1. trigonal ordered Mg0.25Zn0.75O [No. 156], +1.5% (0001) biaxial strain: HSE06@PBE calculated Eg (direct) 2.803 eV; vs lab value: Mg0.25Zn0.75O (alloy, P63mc): band gap = 3.83 eV (film, optical absorption)
2. hexagonal MoSSe [No. 186], uniaxially strained by +1.6% along [1-100]: GW (G₀W₀@PBE) (remark: doubtful) calculated Eg (direct) 2.109 eV
3. tetragonal CaTiO2S [No. 123]: GW (G₀W₀@PBE) calculated Eg (direct) 2.345 eV
4. monoclinic ordered W0.5Mo0.5S2 [No. 6], +0.5% (001) biaxial strain: LDA calculated Eg (direct) 1.609 eV; vs lab value: unstrained W0.5Mo0.5S2 (alloy, 2H, P63/mmc): smallest direct gap = 1.94 eV (80 K, reflectance spectroscopy)